According to GGA-PBEsol, C6 Mo2 Si3 Ti1 [P3m1] has a mean atomic volume of 11 Å³/atom. At the GGA-PBEsol level, ScRhGe [P-62m] (+0.8% uniaxial strain along [11-20]) shows a mean atomic volume of 16 Å³/atom. According to SG4, Ba2 Hf1 O8 Pb4 [I4/mmm] has a mean atomic volume of 19 Å³/atom. According to SevenNet-0 (machine-learned potential), Cr1 Mo1 N4 Ru2 [P-3m1] has a mean atomic volume of 9 Å³/atom. According to LAK, hcp Cu has a mean atomic volume of 12 Å³/atom. In the lab, Cu (Fm-3m) shows a volume of 11.81 Å³/atom (diffraction). According to PET-OMat-S (machine-learned potential), F12 Hf1 Mn1 Tl4 [R-3m] (under 6 GPa pressure) has a mean atomic volume of 16 Å³/atom. At the SG4 level, As1 B4 N1 P2 [P3m1] (under 2.5 GPa pressure) shows a mean atomic volume of 10 Å³/atom. At the PET-OMat-S (machine-learned potential) level, Mn2SnPb3 [Fmm2] (+2.4% biaxial strain in the (001) plane) shows a mean atomic volume of 24 Å³/atom.